Simulation summary

1. tetragonal lead titanate (P4mm), biaxially strained by +0.8% in the (001) plane: HSEsol computed band gap 2.81 eV
2. GeSi2 (P-3m1), biaxially strained by -2.4% in the (0001) plane: DFT-r2SCAN cell volume per atom 20.2 Å³ per atom
3. VS2, sheet: DFT-PBE (remark: doubtful) magnetic moment 0.09 μB/atom
4. Ga3AlIn2N6 (P31m): HSE06@PBE computed band gap 2.39 eV
5. SnBi4Te7 (P-3m1): rev-vdW-DF2 cell volume per atom 34.3 Å³ per atom
6. CaMnBi2 (P4/nmm): PW91 cell volume per atom 28.1 Å³ per atom; vs experiment: volume 28.05 Å³/atom (diffraction)
7. PdCd3 (Pm-3m), ε_[001] = -3%, uniaxial: PW91 density of states within about 0.2 eV of the Fermi energy 0.312 states/eV per atom, Fermi velocity averaged over the Fermi surface 11.50 10⁵ m/s, energy relative to the unstrained structure 2.081 meV atom⁻¹, σ (uniaxial, tension positive) -1.030 GPa
8. ZrTaMo2Se8, sheet: DFT (LDA) vacuum work function 5.76 eV
9. ordered BaHf0.5Zr0.5O3 (P4/mmm): PBEsol+U computed smallest direct gap 3.425 eV
10. strontium chromate (SrCrO4) (I41/amd): DFT-PBEsol incompressibility 66 GPa
11. ordered Mg0.25Cd0.5Zn0.25S (P3m1), uniaxial strain ∥ [1-100]: +2%, transverse dimensions constant: mBJ me* 0.29 m0
12. ordered Mg0.25Zn0.75Se (P3m1): DFT-PBEsol me* 0.10 m0
13. GaAlP2 (P3m1): DFT (LDA) incompressibility 89 GPa
14. MnRh6Co (P-6m2), -3.6% uniaxial strain along [1-100], other dimensions held: DFT-PBE computed band gap 0.00 eV
15. YGa7N8 (Cmmm): DFT-PBEsol cell volume per atom 10.1 Å³ per atom
16. CaCuS2 (P4/mmm): DFT-PBEsol (remark: doubtful) density of states within about 0.2 eV of the Fermi energy 0.253 states/eV per atom, Fermi velocity averaged over the Fermi surface 7.131 10⁵ m/s
17. WMoS4 (Pmma), at 3 GPa: r2SCAN+rVV10 cell volume per atom 17.2 Å³ per atom
18. Ga4Al2N5Sb (Pm): DFT-PBEsol E_form -0.36 eV/atom
19. chromium disulfide (CrS2) (Fd-3m), starting from the Fd-3m phase: DFT-HSE06 highest spin moment of any atom 2.929 μ_B
20. TaW2MoN4 (P3m1), biaxially strained by +2.4% in the (0001) plane: DFT-PBEsol cell volume per atom 12.2 Å³ per atom
21. ordered YSc0.5In0.5N2 (R3m): DFT-PBEsol computed smallest direct gap 1.424 eV
22. ReSTe (R3m): r2SCAN+rVV10 incompressibility 46 GPa
23. ordered FeGe0.5Si0.5 (P-6m2): MACE-MPA-0 (machine-learned potential) cell volume per atom 13.5 Å³ per atom
24. Zn3SeTe2 (P-3m1): PET-OMAD-S (machine-learned potential) E_form -0.24 eV/atom
25. GaScO3 (R3m): SevenNet-0 (machine-learned potential) (remark: without LO-TO splitting) highest phonon wavenumber at q = 0 (without LO–TO splitting) 682 cm-1
26. ordered Cd0.25Hg0.25Zn0.5Te (I-4), uniaxial strain ∥ [110]: +2.25%, transverse dimensions constant: HSE06@PBE computed smallest direct gap 1.208 eV
27. Au4HfS4 (I-42m): DFT-PBEsol (remark: doubtful: it includes the strain energy of another functional's geometry) E_form -0.29 eV/atom
28. Na2GaBC2 (P-6m2): DFT-PBEsol density of states within about 0.2 eV of the Fermi energy 0.144 states/eV per atom
29. ordered In0.5GaAl0.5O3 (Cm), biaxially strained by +1% in the (010) plane: DFT-PBE longest Al–X distance (X = first-shell neighbor) 1.827 Å, lattice strain Δd/d0 of the (010) planes -0.562 %
30. tungsten diarsenide (WAs2) (C2/m): DFT-PBE cell length a 9.171 Å, lattice parameter b 3.353 Å, lattice constant c 7.749 Å, D_calc 10.65 g/cm^3, mean nearest-neighbour distance 2.569 Å, conventional unit cell angle β 119.2 deg; vs experiment: a = 9.079, b = 3.318, c = 7.692 Å (on the paper's own axes)
31. orthorhombic tridymite (silica) (C2221), ε_[100] = +0.5%, uniaxial: PBE0@PBE computed smallest direct gap 8.113 eV; vs experiment: unstrained SiO2 (P42/mnm): optical gap 8.75 eV (single crystal, 290 K, optical absorption threshold)
32. Cs2AgGaCl6 (P-3m1), ε_[0001] = +2.4%, uniaxial: SevenNet-l3i5+D3(BJ) (machine-learned potential) (remark: without LO-TO splitting) highest phonon wavenumber at q = 0 (without LO–TO splitting) 257 cm-1